Simulation summary

compound & space group & system & theory & remark & volume per atom [Å³/atom] & experimental value \\
\hline
Be2SnGeBi2As2 & C2 & - & SG4 & - & 24.5 & - \\
ScBi2SbS6 & P1 & +1.2% uniaxial strain along [001] & PBEsol & - & 25.5 & - \\
HfNb3Ga2N2 & P3m1 & - & SevenNet-0 (machine-learned potential) & - & 14.8 & - \\
TlFeS2 & C2/m & - & PET-OMat-S (machine-learned potential) & not the ground state & 23.1 & volume = 23.69 Å³/atom (diffraction) \\
chalcopyrite MgSiAs2 & I-42d & biaxially strained by +1.5% in the (001) plane & SevenNet-l3i5+D3(BJ) (machine-learned potential) & - & 23.2 & - \\
bcc Nb & - & biaxially strained by -1% in the (001) plane & EAM (force field) & - & 17.9 & unstrained Nb (Im-3m): volume = 18.07 Å³/atom (diffraction) \\
LaCu & R-3m & - & PBEsol & - & 24.3 & - \\
Rb4AlGa3Si2Ge2 & Imm2 & under uniaxial strain of +2.4% in the [001] direction & PBEsol & - & 29.7 & - \\
CsOsF6 & R-3m & - & PBEsol & - & 18.8 & - \\
LiNb3O8 & Cm & - & SevenNet-0 (machine-learned potential) & - & 14.0 & LiNb3O8 (P21/c): volume = 11.39 Å³/atom (diffraction) \\
A15 V3Ir & Pm-3n & - & HSE06 & - & 13.3 & volume = 13.70 Å³/atom (diffraction) \\
La2AgCu & P4/mmm & - & PET-OMat-S (machine-learned potential) & - & 26.2 & - \\
Ga4AlNAs4 & R3m & - & HSE06 & - & 20.5 & - \\
ZrPtS3Se & Cm & - & HSE06+D3(BJ) & - & 20.1 & - \\
SbSeI & P3m1 & - & r2SCAN+D3(BJ) & - & 32.8 & SbSeI (Pnma): volume = 31.15 Å³/atom (diffraction) \\
Na2YInO4 & P2/m & - & r2SCANh & - & 13.0 & - \\
Li2ZnBr4 & P-42m & - & LDA & - & 24.7 & Li2ZnBr4 (Pnma): volume = 24.79 Å³/atom (diffraction) \\
RaIn2H6 & R3m & - & r2SCAN+SOC & - & 20.8 & - \\
SnSiO4 & P63 & - & rigid-ion Morse (force field) & doubtful & 22.5 & - \\
Ga2AlPN2 & P3m1 & - & r2SCAN & - & 14.0 & - \\
CsScSSe & R3m & - & r2SCAN & - & 27.7 & - \\
Hf3WCN3 & Amm2 & - & r2SCAN+D3(BJ)-ATM & - & 11.4 & - \\
MgCdSe2 & P4/mmm & - & HSE06 & - & 21.9 & - \\
antiperovskite Sc3InN & - & under uniaxial strain of -2% in the [111] direction & r2SCAN & - & 17.5 & unstrained Sc3InN (Pm-3m): volume = 17.60 Å³/atom (diffraction) \\